Calculated properties

[r2SCAN] CsPbInCl6 [P312], -0.8% uniaxial deformation along [11-20]: V/N = 37.3 Å3/atom
[PBEsol] D019 WCo3 [P63/mmc], -3% uniaxial deformation along [0001]: lowest optical-branch frequency at the BZ center (negative for an imaginary mode) = 107.8 cm^-1
[LDA] Sc3Si [Pm-3m], lattice fixed to that of Sc3Ga: electronic DOS in a window of about ±0.2 eV centered on the Fermi energy = 1.524 states/eV per atom, Fermi velocity averaged over the Fermi surface = 2.278 10⁵ m/s
[r2SCAN] LaPd4Zn [Cmmm]: formation energy = -0.76 eV per atom
[r²SCANh] TeP2O6F2 [P-3], ε_biax = +1% in the (0001) plane, all other strains zero: theoretical E_gap = 4.96 eV
[PBEsol] PdSi2P3 [Imm2]: bulk modulus B_0 = 110 GPa
[AM05] Ba2ZnSeO6 [Fm-3m]: bulk modulus B_0 = 126 GPa
[PBEsol] NiAs-type NbS [P63/mmc]: V/N = 15.1 Å3/atom; vs measured: volume = 15.42 Å³/atom (diffraction)
[HISS+SOC] TaNb2 [Cmmm]: electronic DOS in a window of about ±0.2 eV centered on the Fermi energy = 1.129 states/eV per atom
[rVV10] Sn2PtS3Se3 [Cm] (remark: without LO-TO splitting): maximum zone-center phonon frequency (no LO-TO splitting) = 301 cm^-1
[rVV10] Ti3S2Se4 [P3m1] (remark: without LO-TO splitting): maximum zone-center phonon frequency (no LO-TO splitting) = 339 cm^-1
[PBEsol] La2NiZn [Amm2], at 3 GPa: electronic DOS in a window of about ±0.2 eV centered on the Fermi energy = 1.050 states/eV per atom, Fermi velocity averaged over the Fermi surface = 2.533 10⁵ m/s
[HSE06] Mg2Cu3S4Te [R3m], +3% uniaxial deformation along [0001]: theoretical E_gap = 0.00 eV
[PBEsol] Na2YBiO4 [P2/m] (remark: without LO-TO splitting): maximum zone-center phonon frequency (no LO-TO splitting) = 469 cm^-1
[HSE06+D3(BJ)] CF5NS2 [P-1], at 4 GPa: theoretical E_gap = 4.41 eV
[optB86b-vdW] CdTaN2 [I41/amd]: electronic DOS in a window of about ±0.2 eV centered on the Fermi energy = 0.496 states/eV per atom
[PET-OMat-S (machine-learned potential)] ZnAl2SeS3 [Cm]: V/N = 21.9 Å3/atom
[r2SCAN] Ag2HPS4 [P1]: ε(0) = 8.6
[PBEsol] RbLiGa2S4 [I-4], (100) in-plane biaxial strain of +1%: V/N = 23.5 Å3/atom
[r2SCAN] BaMnSO [P21/m], +1% biaxial strain in the (010) plane: theoretical E_gap = 1.99 eV
[PBEsol] BaSrMgMoO6 [F-43m]: lowest optical-branch frequency at the BZ center (negative for an imaginary mode) = -66.66 cm^-1, mean clamped-ion dielectric constant = 4.929, direction-averaged n(0) = 2.220, birefringence (n_e − n_o) = 0.000
[HISS+SOC] HfNbRh6 [P4/mmm]: V/N = 14.4 Å3/atom
[PET-OMat-S (machine-learned potential)] Hg3Zn4Se7 [R3]: polycrystalline shear modulus in the Voigt-Reuss-Hill approximation = 20.54 GPa, E_Hill = 54.06 GPa, C11 = 81.69 GPa, C12 = 34.90 GPa, C13 = 29.81 GPa, C33 = 88.19 GPa
[r2SCAN] Hg2STe [P-4m2], (001) in-plane biaxial strain of +3% (remark: without LO-TO splitting): maximum zone-center phonon frequency (no LO-TO splitting) = 198 cm^-1